According to r2SCAN, Be in P6<sub>3</sub>/mmc has a volume of 7.9 Å³/atom. Experimentally, it has a volume of 8.11 Å³/atom (diffraction).